GGA-PBEsol run on Ta-Fe compound TaFe₃ in Pm3̄m, #221 finished: formation energy = -0.08 eV per atom
GGA-PBEsol run on Nb2TiMo in P4/mmm, on the lattice of Nb2WMo finished: density of states within about 0.2 eV of the Fermi level = 1.343 states/eV per atom, mean Fermi velocity = 4.022 10⁵ m/s
OFR2 run on MoCr3Al2C2 in P3m1, +1% biaxial strain in the (10-10) plane, other dimensions held finished: theoretical band gap = 0.00 eV
GGA-PBEsol run on Cr-Fe compound CrFe₃ in R3̄m, #166 finished: density of states within about 0.2 eV of the Fermi level = 1.135 states/eV per atom, mean Fermi velocity = 3.047 10⁵ m/s, spin polarisation near the Fermi level = 21.96 %, largest spin moment on one atom = 1.963 μB
GFN1-xTB (tight binding) run on ordered Ge₀.₇₅Si₀.₂₅ in P2₁/m, #11, biaxial ε∥ = +1%, (001) plane finished: theoretical band gap = 0.00 eV
r²SCAN run on MgGeO₃ in R3, #146, biaxial ε∥ = -3.6%, (0001) plane finished: volume = 9.0 Å³ per atom [measured: unstrained MgGeO3 (C2/c): volume 10.88 Å³/atom (293 K, diffraction)]
DFT-LDA run on W-Ni compound WNi₄ in I4/m, #87 finished: volume = 11.0 Å³ per atom [measured: volume 11.67 Å³/atom (diffraction)]
r2SCAN+rVV10 run on W-Mo-Ru-Ag compound WMoRu₅Ag in Amm2, #38 (remark: doubtful: the average over energy may be far from the value at the Fermi level itself, and can even change the other way) finished: density of states within about 0.2 eV of the Fermi level = 0.747 states/eV per atom